| Crystal | Symmetry | System | experiment | Functional | Remark | Result |
|---|---|---|---|---|---|---|
| C<sub>2</sub>GeSi | C2/m, monoclinic | - | - | TPSS | - | density of states within about 0.2 eV of the Fermi level 0.160 states/eV per atom |
| PtCu<sub>2</sub>Al<sub>3</sub> | P4/mmm, tetragonal | - | - | DFT-PBE | - | density of states within about 0.2 eV of the Fermi level 0.264 states/eV per atom |
| CdSnAsBi | R3m, rhombohedral | constrained to the CdSnSbBi lattice | - | PW91 | doubtful | density of states within about 0.2 eV of the Fermi level 0.086 states/eV per atom |
| CsCl-type CaPd | Pm-3m | - | - | PBE+SOC | - | density of states within about 0.2 eV of the Fermi level 0.388 states/eV per atom |
| TaMoS<sub>4</sub> | P-6m2, hexagonal | - | - | PBE+D3(BJ) | - | density of states within about 0.2 eV of the Fermi level 0.390 states/eV per atom |
| Ge<sub>4</sub>Sn | I-4m2, tetragonal | - | - | revTPSS | doubtful | density of states within about 0.2 eV of the Fermi level 0.046 states/eV per atom |
| Ta<sub>3</sub>TiP<sub>4</sub> | Pm-3m, cubic | - | - | PBE+rVV10L | - | density of states within about 0.2 eV of the Fermi level 0.714 states/eV per atom |
| Fe4Co3 | R3 | at 10 GPa | - | DFT-PBE | doubtful | density of states within about 0.2 eV of the Fermi level 1.126 states/eV per atom; spin polarisation near the Fermi level -33.33 % |
| Zr<sub>5</sub>CN<sub>4</sub> | I4/m, tetragonal | - | - | DFT-PBE | - | density of states within about 0.2 eV of the Fermi level 0.303 states/eV per atom |
| EuPd<sub>2</sub>Ge<sub>2</sub> | P4/nmm, tetragonal | at p = 8 GPa | - | DFT-PBE | doubtful | density of states within about 0.2 eV of the Fermi level 1.005 states/eV per atom; spin polarisation near the Fermi level 54.82 % |
| Co2Au3In3 | P3m1 | -1.5% uniaxial strain along [0001] | - | DFT (LDA) | - | density of states within about 0.2 eV of the Fermi level 0.515 states/eV per atom; spin polarisation near the Fermi level -22.98 %; largest spin moment on one atom 1.577 μB; uniaxial stress, positive in tension -0.525 GPa |
| LaCrGe<sub>3</sub> | P6<sub>3</sub>/mmc, hexagonal | under biaxial strain of -3% in the (0001) plane, other dimensions fixed | unstrained LaCrGe3 (hexagonal BaNiO3-type, P63/mmc): ordered moment = 1.25 μB (for Cr) | revPBE | - | density of states within about 0.2 eV of the Fermi level 0.350 states/eV per atom; spin polarisation near the Fermi level -64.98 %; largest spin moment on one atom 1.301 μB |
| BaAu<sub>2</sub>PbO<sub>4</sub> | C2/m, monoclinic | -1.5% biaxial strain parallel to (001) | - | DFT-PBE | - | density of states within about 0.2 eV of the Fermi level 0.146 states/eV per atom; energy relative to the unstrained cell 2.585 meV/atom; mean in-plane stress, positive in tension -1.411 GPa |
| rock-salt ZrN | Fm-3m | - | - | WC | - | density of states within about 0.2 eV of the Fermi level 0.340 states/eV per atom; mean Fermi velocity 10.03 10⁵ m/s |
| CoNiCu | Imm2, orthorhombic | - | - | WC | - | density of states within about 0.2 eV of the Fermi level 1.169 states/eV per atom; mean Fermi velocity 2.349 10⁵ m/s; spin polarisation near the Fermi level -72.75 %; largest spin moment on one atom 1.630 μB |
| FeS (iron monosulfide) | - | isolated sheet, +0.75% in-plane uniaxial strain perpendicular to the shortest lattice vector | - | optB88-vdW | - | density of states within about 0.2 eV of the Fermi level 0.535 states/eV per atom; energy relative to the unstrained cell 0.098 meV/atom; uniaxial stress, positive in tension 0.356 N/m |